Calculated properties

formula, symmetry, measured, functional, remark, result
cubic barium stannate, Pm-3m, "thermal conductivity = 9.7 W/(m K) (cubic, ceramic, 298 K), thermal conductivity = 9.7 W/(m K) (polycrystal, 95% dense, 295 K, from thermal diffusivity and heat capacity)", r²SCAN, -, "phononic thermal conductivity κph parallel to the crystallographic a axis at 300 K from the BTE at the r2SCAN level 8.42 W/mK; lattice thermal conductivity along the b axis at 300 K (BTE, r2SCAN) 8.42 W/mK; phonon thermal conductivity along the c axis at 300 K from r2SCAN Boltzmann transport calculations 8.42 W/mK; MFP below which phonons contribute 50% of κ_lat at 300 K (r²SCAN, BTE) 15.6 nm; direction-averaged phonon thermal conductivity of the isotopically pure crystal at 300 K from the Boltzmann transport equation with r2SCAN 8.51 W/mK; relative weight of four-phonon processes in the scattering of heat-conducting phonons at 300 K (r2SCAN Boltzmann transport) 12.0 %"
Mg3SeS2, Cc, -, r²SCAN, -, "phononic thermal conductivity κph parallel to the crystallographic a axis at 300 K from the BTE at the r2SCAN level 14.26 W/mK; lattice thermal conductivity along the b axis at 300 K (BTE, r2SCAN) 12.11 W/mK; phonon thermal conductivity along the c axis at 300 K from r2SCAN Boltzmann transport calculations 14.34 W/mK; MFP below which phonons contribute 50% of κ_lat at 300 K (r²SCAN, BTE) 104.8 nm; direction-averaged phonon thermal conductivity of the isotopically pure crystal at 300 K from the Boltzmann transport equation with r2SCAN 14.07 W/mK; relative weight of four-phonon processes in the scattering of heat-conducting phonons at 300 K (r2SCAN Boltzmann transport) 8.3 %"
ordered PbZr0.25Ti0.75O3, I4mm, -, r²SCAN, -, "phononic thermal conductivity κph parallel to the crystallographic a axis at 300 K from the BTE at the r2SCAN level 2.37 W/mK; lattice thermal conductivity along the b axis at 300 K (BTE, r2SCAN) 2.37 W/mK; phonon thermal conductivity along the c axis at 300 K from r2SCAN Boltzmann transport calculations 1.43 W/mK; MFP below which phonons contribute 50% of κ_lat at 300 K (r²SCAN, BTE) 5.3 nm; direction-averaged phonon thermal conductivity of the isotopically pure crystal at 300 K from the Boltzmann transport equation with r2SCAN 2.06 W/mK; relative weight of four-phonon processes in the scattering of heat-conducting phonons at 300 K (r2SCAN Boltzmann transport) 24.0 %"
Pd3CuO4, Cmmm, -, r²SCAN+rVV10, without scattering by electrons or spins, "phononic thermal conductivity κph parallel to the crystallographic a axis at 300 K from the BTE at the r2SCAN level 54.26 W/mK; lattice thermal conductivity along the b axis at 300 K (BTE, r2SCAN) 71.07 W/mK; phonon thermal conductivity along the c axis at 300 K from r2SCAN Boltzmann transport calculations 62.68 W/mK; direction-averaged phonon thermal conductivity of the isotopically pure crystal at 300 K from the Boltzmann transport equation with r2SCAN 68.88 W/mK; LTC in the direction of easiest heat flow at 300 K from the phonon Boltzmann equation at the r2SCAN level 71.07 W/mK"
AlGaTeO6, P-31c, -, r²SCAN, -, "phononic thermal conductivity κph parallel to the crystallographic a axis at 300 K from the BTE at the r2SCAN level 13.48 W/mK; lattice thermal conductivity along the b axis at 300 K (BTE, r2SCAN) 13.48 W/mK; phonon thermal conductivity along the c axis at 300 K from r2SCAN Boltzmann transport calculations 12.63 W/mK; MFP below which phonons contribute 50% of κ_lat at 300 K (r²SCAN, BTE) 48.4 nm; direction-averaged phonon thermal conductivity of the isotopically pure crystal at 300 K from the Boltzmann transport equation with r2SCAN 13.39 W/mK; relative weight of four-phonon processes in the scattering of heat-conducting phonons at 300 K (r2SCAN Boltzmann transport) 3.2 %"
Ga2InN3, Cc, -, r²SCAN+rVV10, -, "phononic thermal conductivity κph parallel to the crystallographic a axis at 300 K from the BTE at the r2SCAN level 72.00 W/mK; lattice thermal conductivity along the b axis at 300 K (BTE, r2SCAN) 60.95 W/mK; phonon thermal conductivity along the c axis at 300 K from r2SCAN Boltzmann transport calculations 67.64 W/mK; MFP below which phonons contribute 50% of κ_lat at 300 K (r²SCAN, BTE) 281.4 nm; direction-averaged phonon thermal conductivity of the isotopically pure crystal at 300 K from the Boltzmann transport equation with r2SCAN 70.85 W/mK; relative weight of four-phonon processes in the scattering of heat-conducting phonons at 300 K (r2SCAN Boltzmann transport) 4.0 %"
YTm3O6, Ibca, -, r²SCAN, -, "phononic thermal conductivity κph parallel to the crystallographic a axis at 300 K from the BTE at the r2SCAN level 12.39 W/mK; lattice thermal conductivity along the b axis at 300 K (BTE, r2SCAN) 12.23 W/mK; phonon thermal conductivity along the c axis at 300 K from r2SCAN Boltzmann transport calculations 12.18 W/mK; MFP below which phonons contribute 50% of κ_lat at 300 K (r²SCAN, BTE) 140.3 nm; direction-averaged phonon thermal conductivity of the isotopically pure crystal at 300 K from the Boltzmann transport equation with r2SCAN 12.27 W/mK; relative weight of four-phonon processes in the scattering of heat-conducting phonons at 300 K (r2SCAN Boltzmann transport) 2.0 %"
Tl2GaTiAs3O12, P2_13, -, r²SCAN, -, "phononic thermal conductivity κph parallel to the crystallographic a axis at 300 K from the BTE at the r2SCAN level 1.15 W/mK; lattice thermal conductivity along the b axis at 300 K (BTE, r2SCAN) 1.15 W/mK; phonon thermal conductivity along the c axis at 300 K from r2SCAN Boltzmann transport calculations 1.15 W/mK; MFP below which phonons contribute 50% of κ_lat at 300 K (r²SCAN, BTE) 24.7 nm; direction-averaged phonon thermal conductivity of the isotopically pure crystal at 300 K from the Boltzmann transport equation with r2SCAN 1.15 W/mK; relative weight of four-phonon processes in the scattering of heat-conducting phonons at 300 K (r2SCAN Boltzmann transport) 18.7 %"